{"formula": "Mg4ZnO5", "sg": "I4/mmm, no. 139", "xc": "rigid-ion Morse (force field)", "lowest Γ-point phonon frequency excluding acoustic modes (imaginary reported as negative) [cm^-1]": 127.5}
{"formula": "orthorhombic GeS", "sg": "Pnma", "case": "sheet, 2 layers", "experimental value": "GeS (Pnma): electron affinity = 4.11 eV (photoemission ionisation energy minus band gap)", "xc": "rev-vdW-DF2", "E_vac − E_CBM [eV]": 3.69}
{"formula": "periclase (MgO)", "case": "(1 1 0)-oriented surface, 6.0 Å thick film", "experimental value": "MgO (Fm-3m): ionisation energy = 9.1 eV (UPS)", "xc": "PBE0@PBE", "VBM depth below vacuum [eV]": 6.45}
{"formula": "Hf4ZrN5", "sg": "I4/mmm, no. 139", "case": "substitutional oxygen on the nitrogen site (next to 2 Hf and 4 Zr), dopant: O, 20%", "xc": "PBEsol", "mean density of states in a window of roughly ±0.4 eV centred on E_F [states/eV per atom]": 0.323}
{"formula": "Sn2CGe", "sg": "R3m, no. 160", "case": "(11-20)-oriented surface, 6.0 Å thick film", "xc": "PBE", "calculated smallest valence-to-conduction band gap at the same k-point [eV]": 0.366}
{"formula": "fcc Pt", "case": "substitutional manganese impurity, sublattice concentration 1/27", "xc": "PET-OMat-S (machine-learned potential)", "energy of substitution [eV]": -1.72}
{"formula": "GeSi3", "sg": "C2/m", "xc": "PBEsol", "enthalpy of formation [eV/atom]": 0.01}
{"formula": "RuIr2Si6", "sg": "P-3m1, no. 164", "case": "neutral silicon vacancy (next to 1 Ir, 3 Ru and 6 Si), 36-atom supercell", "xc": "LAK", "mean density of states in a window of roughly ±0.4 eV centred on E_F [states/eV per atom]": 0.388}
{"formula": "K2AuP", "sg": "Cmcm, no. 63", "experimental value": "volume = 27.90 Å³/atom (diffraction)", "xc": "PET-MAD-S 1.6+D3(BJ) (machine-learned potential)", "volume [Å^3/atom]": 26.9}
{"formula": "CoAl", "sg": "R-3m, no. 166", "case": "(11-20)-oriented surface, 5.4 Å thick film", "xc": "LDA", "electron work function [eV]": 4.35}
{"formula": "HfSnS2Se2", "sg": "P2/m, no. 10", "xc": "PET-OMAD-S+D3(BJ) (machine-learned potential)", "bulk modulus K [GPa]": 43}
{"formula": "AlB2-type VB2", "sg": "P6/mmm, no. 191", "case": "(11-20)-oriented surface, 9.0 Å thick film", "xc": "optB86b-vdW", "mean density of states in a window of roughly ±0.2 eV centred on E_F [states/eV per atom]": 0.451}